Simulation summary

Compound & Space group & System & Theory & Volume [Å³ per atom] & experimental value \\
\hline
CaCe2O4 & Fd-3m & - & BEEF-vdW & 18.4 & - \\
CuCPS & R3m, no. 160 & ordering with R3m symmetry, 40% of pairs unlike & PET-OMat-S (machine-learned potential) & 19.9 & - \\
ordered Cd$_{0.5}$Zn$_{0.5}$Se & Pna2$_{1}$, no. 33 & - & hybrid DFT (HSE06) & 25.9 & - \\
rock-salt HgSe & - & under 1.5 GPa pressure & optB88-vdW & 23.8 & HgSe (F-43m) at ambient pressure: volume = 28.15 Å³/atom (diffraction) \\
Y2TaCo2 & Immm & +1.5% biaxial strain in the (001) plane & DFT (PBEsol) & 18.9 & - \\
W3Si2 & P4/mbm & +2% biaxial strain in the (001) plane & hybrid DFT (HSE06) & 14.4 & - \\
V$_{2}$CSb & P6$_{3}$/mmc, no. 194 & - & PET-MAD-S 1.6 (machine-learned potential) & 13.4 & - \\
ordered In$_{0.4}$Ga$_{0.6}$P & Imm2, no. 44 & (100)-plane biaxial strain: -0.8% & r2SCAN+D4 & 21.8 & - \\
Ba$_{3}$As$_{2}$S$_{8}$ & P-3m1, no. 164 & (0001)-plane biaxial strain: +0.75% & DFT (r2SCAN) & 27.4 & - \\
β-UCdO$_{4}$ & - & +1.6% [001] uniaxial strain & DFT (PBEsol) & 14.1 & unstrained UCdO4 (Cmmm): volume = 14.09 Å³/atom (diffraction) \\
Tl$_{2}$TeCl$_{4}$Br$_{2}$ & I4/mmm, no. 139 & - & DFT (PBEsol) & 29.1 & - \\
SnC & R3m, no. 160 & - & r2SCANh & 15.9 & - \\